Within PET-OMAD-S (machine-learned potential), Hf2OsIn3 (P63/mmc) is found to have an E_f of 0.0 eV/atom.

Within r²SCAN, Ni3Sb (Pm-3m) is found to have a calculated VBM–CBM gap of 0.0 eV.

Within GGA-PBEsol, Hf4AgHgN2 (P-3m1) (2 + 2 superlattice) is found to have a bulk modulus of 161 GPa.

Within r2SCAN+rVV10, MnGaB (C2/m) is found to have a D(E) averaged from about 0.4 eV below to about 0.4 eV above EF of 0.318 states/eV per atom.

Fe4Ti2SiGe (P4/mmm) (1 + 1 superlattice) was studied in PET-OMat-S+D3(BJ) (machine-learned potential), where its volume equals 11 A^3/atom.

GeSe2 (I-42d) was studied in r²SCAN, where its bulk modulus equals 20 GPa.

Within LAK, AgPSe (Pnma) is found to have a calculated VBM–CBM gap of 0.0 eV.

HfZrNi2Ge4 (P4mm) was studied in LDA (remark: doubtful: it includes the strain energy of another functional's geometry), where its E_f equals -0.6 eV/atom.

BaSnN2 (I-42d) was studied in PET-OMat-S (machine-learned potential), where its elastic tensor component C11 equals 174.6 GPa, its elastic tensor component C12 equals 52.08 GPa, its elastic tensor component C13 equals 64.53 GPa, its elastic tensor component C33 equals 63.93 GPa and its elastic tensor component C44 equals -8.58 GPa.

Within GGA-PBEsol, ordered KBr0.5Cl0.5 (P4/mmm) (1 + 1 superlattice) is found to have a volume of 33 A^3/atom.

Within PET-MAD-S 1.6 (machine-learned potential), Pb3SeSI2 (Cm) (1 + 1 superlattice) is found to have an E_f of -0.8 eV/atom.

A free-standing 2D crystal of TaSe2 (two layers, parallel, Se over a deeper Se) was studied in rVV10, where its D(E) averaged from about 0.2 eV below to about 0.2 eV above EF equals 0.598 states/eV per atom and its binding energy per unit area between the two layers equals 0.469 J/m2.

Within HSE06, WCo4Pt (F-43m) is found to have a calculated VBM–CBM gap of 0.0 eV.

Pt2Al3 (P-3m1) was studied in LDA (remark: doubtful: it includes the strain energy of another functional's geometry), where its E_f equals -1.0 eV/atom. Measurements on it find a formation enthalpy of -475 kJ/mol (quoted from the de Boer and Pretorius compilations).

LaCdSi (I41md) was studied in r²SCAN, where its volume equals 25 A^3/atom.

Zn2TaN3 (Cmc21) was studied in GGA-PBEsol, where its mh* (harmonic average over directions) equals 1.349 m_e.

HfZrZnN (Amm2) (1 + 1 superlattice) was studied in PET-OMat-S (machine-learned potential), where its E_f equals -1.1 eV/atom.

FeCo4ZnGa2 (P4/mmm) was studied in r²SCAN (remark: doubtful), where its E_f equals -0.1 eV/atom.

TaMoVCrC2 (Pm) (1 + 1 superlattice) was studied in r2SCAN+rVV10, where its volume equals 12 A^3/atom.

Within HSE06, Mg4Ag6InHg (P21/m) (2 + 2 superlattice) (remark: doubtful: it includes the strain energy of another functional's geometry) is found to have an E_f of -0.2 eV/atom.

ordered ZnSe0.5S0.5 (P-4m2) (4 + 4 superlattice) was studied in HSE06, where its mh* (harmonic average over directions) equals 0.456 m_e.

Within SOGGA, Cr2Mn3Al (P4/mmm) is found to have an E_f of -0.2 eV/atom.

Within HSE06, TiW (Pm-3m) is found to have a D(E) averaged from about 0.4 eV below to about 0.4 eV above EF of 1.254 states/eV per atom.

Ti2AgAu (P2/m) (2 + 2 superlattice) was studied in r²SCAN, where its E_f equals -0.2 eV/atom.